First-principles data

* Pt1 Se4 V1 (space group #12): optB88-vdW (remark: doubtful: it includes the strain energy of another functional's geometry) formation energy from the elements -0.45 eV per atom
* Ga1 Se4 Ta1 (space group #65): PBEsol (remark: doubtful: it includes the strain energy of another functional's geometry) formation energy from the elements -0.44 eV per atom
* C1 Hf3 N2 (space group #164): SCAN formation energy from the elements -1.73 eV per atom
* ordered Sn₀.₂₅Ge₀.₇₅O (space group #65): PBEsol (remark: doubtful: it includes the strain energy of another functional's geometry) formation energy from the elements -0.73 eV per atom
* Cl1 P1 Si1 (space group #46): PBE+D3(BJ) formation energy from the elements -0.16 eV per atom
* Hf1 O2 (space group #29): PBE (remark: doubtful: it includes the strain energy of another functional's geometry) formation energy from the elements -3.60 eV per atom; vs experiment: Hf1 O2 (phase not stated): formation enthalpy = -271.5 kcal/mol (298 K)
* Co4 Ti1 W1 (space group #166): WC (remark: doubtful: it includes the strain energy of another functional's geometry) formation energy from the elements -0.16 eV per atom
* Ag1 Cu1 Hg1 I4 (space group #16): PBE formation energy from the elements -0.39 eV per atom
* Mo1 N6 Nb3 Ti2 (space group #8): PET-OMat-S (machine-learned potential) formation energy from the elements -1.12 eV per atom
* SrHfH6 (space group R-3m): rSCAN (remark: doubtful: it includes the strain energy of another functional's geometry) formation energy from the elements -0.31 eV per atom
* hexagonal MgB₂: LDA formation energy from the elements -0.16 eV per atom; vs experiment: formation enthalpy = -55.66 kJ/mol (calorimetry)
* Al4 Ga1 In1 N6 (space group #156): PBE (remark: doubtful: it includes the strain energy of another functional's geometry) formation energy from the elements -0.92 eV per atom
* Al3 Cu3 F6 N2 (space group #115): PET-MAD-S 1.6 (machine-learned potential) formation energy from the elements -1.88 eV per atom
* Mg1 Pb1 S1 Se1 (space group #160): BLYP formation energy from the elements -1.06 eV per atom
* C4 Hf1 Ta3 (space group #47): PBE formation energy from the elements -0.76 eV per atom
* ordered Sn₀.₂₅Ge₀.₇₅S (space group #12): r2SCAN formation energy from the elements -0.21 eV per atom
* Fe1 Ni1 Si1 (space group #62): PBE formation energy from the elements -0.42 eV per atom
* ordered Cd₀.₂Hg₀.₈S (space group #156): PET-OMat-S (machine-learned potential) formation energy from the elements -0.23 eV per atom
* ordered Hf₀.₇₅Zr₀.₂₅O₂ (space group #47): vdW-DF-cx (remark: doubtful: it includes the strain energy of another functional's geometry) formation energy from the elements -3.78 eV per atom
* ordered Mg₀.₇₅Zn₀.₂₅O (space group #221): r2SCAN (remark: doubtful: it includes the strain energy of another functional's geometry) formation energy from the elements -2.67 eV per atom
* ordered Sn₀.₈Ge₀.₂S₀.₆Te₀.₄ (space group #8): PET-MAD-S 1.6 (machine-learned potential) (remark: doubtful: it relaxed to a cell whose proportions differ from the given one's by over 8%) formation energy from the elements -0.30 eV per atom
* ordered ZnS₀.₅Se₀.₂₅Te₀.₂₅ (space group #25): TPSS formation energy from the elements -0.62 eV per atom
* Cu1 La2 S6 V1 (space group #225): PBEsol formation energy from the elements -1.20 eV per atom
* TaSTe (space group P-6m2): LDA formation energy from the elements -0.76 eV per atom